Computed values

Formula & Symmetry & System & Method & Remark & Result & expt. \\
\hline
TiSTe & - & Cl incorporated on the Te sublattice in a sheet, site fraction 1/12 & r²SCAN+SOC & doubtful: it includes the strain energy of another functional's geometry & ΔE_sub -1.3 eV & - \\
mercury(11-20) slab & P6/mmm & 8.4 Å slab & DFT (PBE) & - & avg. NN distance r_NN 3.312 Å; film thickness measured between the outermost atomic centers 6.063 Å; minimum nearest-neighbour distance 3.312 Å & - \\
PtPdGeSi & Pmn21 & - & MACE-MPA-0 (machine-learned potential) & - & polycrystalline shear modulus in the Voigt-Reuss-Hill approximation 50.40 GPa; Hill Young's modulus E_H 135.3 GPa; ν_VRH 0.343; longitudinal sound velocity v_l (polycrystalline) 4.462 km s⁻¹; isotropic aggregate V_S 2.183 km s⁻¹; Debye temperature from elastic constants 291.0 K & - \\
TiSi & - & (100) film, about 10 Å thick, with V for the outermost Si & SCAN & - & near-Fermi-level density of states (DOS, window half-width ≈ 0.2 eV) 0.948 states/eV per atom & - \\
PtNiGeSi(0 1 0) slab & P21/m & 3.6 Å slab & DFT (PBE) & - & specific surface energy 1.0 J/m² & - \\
palladium(II) bromide & R-3m & free-standing 2D crystal, 1-layer & DFT (r2SCAN) & - & calculated E_gap 0.0 eV & - \\
ZrGeTe(1 0 0) slab & P4/nmm & 7.7 Å slab & MACE-MPA-0 (machine-learned potential) & - & specific surface energy 1.0 J/m² & - \\
rock-salt indium monotelluride(1 1 0) slab & - & 8.7 Å slab & DFT (LDA) & - & electron work function 4.5 eV & - \\
scandium copper indium oxide (ScCu2InO4) & P-3m1 & (11-20) face, 4.8 Å slab & DFT (LDA) & - & specific surface energy 1.2 J/m² & - \\
boron arsenide & P-6m2 & free-standing 2D crystal, 3-layer slab & DFT (LDA) & - & ionization potential 5.0 eV & - \\
calcite-type cadmium carbonate & - & - & PBEsol+D3(BJ) & - & directionally averaged hole effective mass (harmonic mean) 1.619 m₀ & - \\
Cu4Al3 intermetallic & R-3m & (11-20) face, 5.4 Å slab & DFT (r2SCAN) & - & electron work function 4.3 eV & - \\
VCr & Pm-3m & - & DFT (PBEsol) & - & calculated density 7.178 g cm⁻³; avg. NN distance r_NN 2.492 Å; mean nearest-neighbour (NN) distance of vanadium for a coordination number of 8 2.492 Å; mean nearest-neighbour (NN) distance of chromium for a coordination number of 8 2.492 Å & - \\
Ag & R-3m & (0001) surface, 14.0 Å film & PBE+D3 & - & near-Fermi-level density of states (DOS, window half-width ≈ 0.2 eV) 0.297 states/eV per atom & - \\
AgAl intermetallic & R-3m & - & DFT (PBE) & - & a 2.959 Å; unit-cell parameter c 26.96 Å; calculated density 6.571 g cm⁻³; avg. NN distance r_NN 2.758 Å; minimum nearest-neighbour distance 2.758 Å & a = 2.975, c = 26.884 Å (diffraction) \\
cesium rubidium chloride (Cs5RbCl6) & P-3m1 & neutral Cl vacancy (site 1 of 3), 36-atom supercell, referenced to the pure elements & DFT (PBEsol) & doubtful & E_f 4.4 eV & - \\